Formula	Symmetry	System	Functional	V/N [Å³/atom]	lab value
CGaNbZr	P3m1, trigonal	-	hybrid DFT (HSE06)	15.4	-
C₁₀H₄Br₂N₄S₄	P2₁/c, monoclinic	under 1 GPa	DFT (LDA)	13.2	C10H4Br2N4S4 (P21/c) at ambient pressure: volume 15.41 Å³/atom (296 K, diffraction)
C₁₈H₁₆Cl₂N₄O₂S₂	P1̄, triclinic	-	HSE06+D3	11.0	volume 11.07 Å³/atom (300 K, diffraction)
ZrWV2C4	C2/m	-	BEEF-vdW	10.4	-
BaO₃Ru	P6₃mc, hexagonal	(101̄0)-plane biaxial strain: +1.5%	DFT (r2SCAN)	14.9	unstrained BaO3Ru (R-3m): volume 13.78 Å³/atom (diffraction)
GdNaS2	R-3m	-	DFT (PBEsol)	22.6	volume 23.11 Å³/atom (304 K, diffraction)
AgSbSn	P3m1, trigonal	(0001)-plane biaxial strain: +0.5%	DFT (r2SCAN)	25.6	-
C₂Fe₂La	I4/mmm, tetragonal	-	AM05+U	12.0	-
Cr3Ge	Fm-3m	+0.5% biaxial strain in the (111) plane	DFT (PBEsol)	12.0	-
Bi2Sb2STe5	R3m	+1% uniaxial strain along [11-20]	HSE06+D3	32.0	-
AlPd₂Y	P6₃/mmc, hexagonal	-	BLYP	19.9	-
O₃Sb₂	P2₁/m, monoclinic	-	PET-MAD-S 1.6+D3(BJ) (machine-learned potential)	17.7	O3Sb2 (Fd-3m): volume 17.17 Å³/atom (diffraction)
Pt₃S₃SeTe₄Ti	Cm, monoclinic	(100)-plane biaxial strain: +2.4%	rev-vdW-DF2	23.0	-
Li2MgBr4	Cmmm	-	PET-OMat-S (machine-learned potential)	24.3	-
Na₂Se₂Sr	P3̄m1, trigonal	(112̄0)-plane biaxial strain: +1%	MACE-MPA-0+D3(BJ) (machine-learned potential)	27.3	-
C₄H₁₀Cl₂N₁₀Zn	C2/c, monoclinic	(001)-plane biaxial strain: +1.2%	HSE06+D3	11.2	unstrained C4H10Cl2N10Zn (C2/c): volume 11.06 Å³/atom (120 K, diffraction)